When BiScO$_3$ (R3c) ((0001)-plane biaxial strain: -0.5%) is calculated with GW (G0W0 from PBEsol), the computed E$_{gap}$ is 4.02 eV. We ran CHGNet 0.3.0 (machine-learned potential) on Zr$_2$Nb$_3$C$_2$N$_3$ (R3m) and found that its average volume per atom is 11.7 Å3/atom. We ran DFT-PBE on thortveitite-type Ca$_2$As$_2$O$_7$ (remark: doubtful) and found that its direction-averaged hole mass m$_h$ (harmonic mean) is 2.982 m_e. When GaBN$_2$ (P$\bar{6}$m2) is calculated with rev-vdW-DF2, the computed smallest valence-to-conduction band gap at the same k-point is 2.297 eV. When CoAl (R$\bar{3}$m) (+1.5% strain along the [11$\bar{2}$0] axis, no transverse cell relaxation) is calculated with DFT (LDA), the net magnetization is 0.27 μB/atom. We ran DFT-PBEsol on Ti$_3$AlC$_2$ MAX phase ((0001)-plane biaxial strain: -0.5%) and found that its a is 3.036 Å, its c-axis lattice parameter is 18.55 Å, its density ρ is 4.364 g/cm3, its mean NN distance is 2.212 Å, its minimum first-shell distance around C is 2.055 Å and its maximum distance from C to its first-shell neighbors is 2.172 Å. In the lab, unstrained Ti3AlC2 (312 MAX phase, P63/mmc) shows a density of 4.2 g/cm³. In the lab, unstrained Ti3AlC2 (P63/mmc) shows a = 3.08, c = 18.58 Å. We ran DFT-PBEsol on Ag3Cu2NiSn2 (Amm2) (-2.25% biaxial strain in the (010) plane) and found that its average volume per atom is 15.7 Å3/atom. When ordered Sn$_{0.2}$Si$_{0.8}$C (Imm2) (+1% biaxial strain in (001), no Poisson relaxation) is calculated with DFT-PBEsol (remark: without LO-TO splitting), the highest-frequency Γ mode without LO–TO splitting is 840 1/cm. We ran PET-OMat-S (machine-learned potential) on ordered Cs$_{0.5}$Li$_{0.5}$Se (P6$_3$/mmc) and found that its heat of formation is -0.67 eV/atom. We ran DFT-PBE on PbAgOF (P4/nmm) and found that its average volume per atom is 16.0 Å3/atom. We ran MACE-MPA-0 (machine-learned potential) on Sn2CGe (P-4m2) and found that its G$_H$ is 26.68 GPa, its Young's modulus E in the Hill approximation is 71.80 GPa, its c$_{11}$ is 113.7 GPa, its c$_{12}$ is 46.03 GPa, its c$_{13}$ is 67.53 GPa and its c$_{33}$ is 112.0 GPa. We ran DFT-PBE on HgMnS$_2$ (P3m1) and found that its average volume per atom is 24.6 Å3/atom. When La$_2$PtAlGe$_2$ (Imm2) is calculated with PET-OMAD-S (machine-learned potential), the average volume per atom is 22.8 Å3/atom. When wurtzite CdS is calculated with DFT-PBEsol, the CBM effective mass is 0.11 m_e. As measured, it has an electron mass of 0.2 m_e (0 K). When Ti (Im$\bar{3}$m) is calculated with DFT-PBEsol, the average volume per atom is 16.6 Å3/atom. In the lab, Ti (Im-3m) shows a volume of 17.68 Å³/atom (298 K, diffraction). When Pd$_3$Co$_3$Si$_2$Ge (Pm) (applied [001]–[010] shear of +6.75%) is calculated with optB88-vdW, the N(E) within ~0.2 eV of E$_F$ is 0.800 states/eV per atom, the electron spin polarization in an energy window around E$_F$ is -42.49 % and the maximum site-projected spin moment is 0.984 Bohr magnetons. When TiO2 (P42/nmc) is calculated with PBE+U, the computed E$_{gap}$ is 2.68 eV. As measured, TiO2 (phase not stated) has a band gap of 3.03 eV (300 K). When ordered Hf$_{0.5}$Ti$_{0.5}$N (P4/mmm) is calculated with RPBE, the average volume per atom is 11.0 Å3/atom. When SnGe$_2$SiO$_8$ (Immm) is calculated with DFT-PBEsol, the direction-averaged hole mass m$_h$ (harmonic mean) is 1.319 m_e, the G$_H$ is 128.7 GPa, the Young's modulus E in the Hill approximation is 325.7 GPa, the highest zone-center phonon frequency of the computed cell is 831.0 1/cm and the configurational energy (Cmmm ordering taken as zero) is 10.89 meV/atom. We ran rigid-ion Morse (force field) on MgZn$_2$O$_3$ (P2$_1$/m) and found that its configurational energy (P2/m ordering taken as zero) is -0.937 meV/atom. We ran DFT-PBE on hexagonal La$_2$O$_3$ (P$\bar{3}$m1) (at 6 GPa) and found that its average volume per atom is 15.9 Å3/atom. Experiment gives La2O3 (Ia-3) at ambient pressure a volume of 18.62 Å³/atom (diffraction). When In$_2$GaAlAs$_4$ (P$\bar{4}$m2) is calculated with DFT-PBE, the incompressibility is 55 GPa. We ran DFT-PBE on MgMnZnN3 (Cc) (+2.4% biaxial strain in the (100) plane) and found that its computed E$_{gap}$ is 0.00 eV. When MnTi$_2$ZrO$_6$ (R3) is calculated with PET-OMat-S (machine-learned potential), the average volume per atom is 11.5 Å3/atom. When Sn3C6Si (R3m) is calculated with DFT (LDA), the heat of formation is 1.44 eV/atom. We ran MACE-MPA-0 (machine-learned potential) on TiV$_2$NbO$_8$ (Cmmm) (+2.4% biaxial strain in (100), no Poisson relaxation) and found that its elastic strain energy is 17.57 meV/atom and its average in-plane stress (tensile positive) is 10.02 GPa. When stage-1 LiC$_6$ ((0001)-plane biaxial strain: +1.5%) is calculated with DFT-PBEsol, the computed E$_{gap}$ is 0.00 eV. As measured, unstrained LiC6 (P6/mmm) has a band gap of 0 eV (a metal, no gap). We ran DFT-PBE on ordered Hf$_{0.5}$Zr$_{0.5}$N (P4/mmm) and found that its c$_{13}$ is 112.9 GPa, its c$_{33}$ is 562.0 GPa, its c$_{44}$ is 117.4 GPa, its VRH Poisson's ratio is 0.253, its polycrystalline longitudinal sound velocity is 6.687 km/s and its v$_t$ (polycrystal) is 3.843 km/s. When HgMg$_3$S$_2$Se$_2$ (P3m1) is calculated with TPSS, the average volume per atom is 25.8 Å3/atom. When demicheleite-(Cl) (BiSCl) ((001)-plane biaxial strain: +1%) is calculated with SevenNet-0+D3(BJ) (machine-learned potential), the average volume per atom is 25.3 Å3/atom. Experiment gives unstrained BiSCl (Pnma) a volume of 25.33 Å³/atom (diffraction). We ran DFT-PBEsol on L12 Ni3Fe (Pm-3m) and found that its N(E) within ~0.2 eV of E$_F$ is 0.761 states/eV per atom, its average v$_F$ is 2.869 10⁵ m/s, its electron spin polarization in an energy window around E$_F$ is -59.09 %, its G$_H$ is 107.8 GPa, its Young's modulus E in the Hill approximation is 278.7 GPa and its c$_{11}$ is 315.2 GPa. Measurements on it find a C11 of 246 GPa (298 K). When D022 ZrAl$_3$ is calculated with DFT-PBE, the N(E) within ~0.2 eV of E$_F$ is 0.346 states/eV per atom.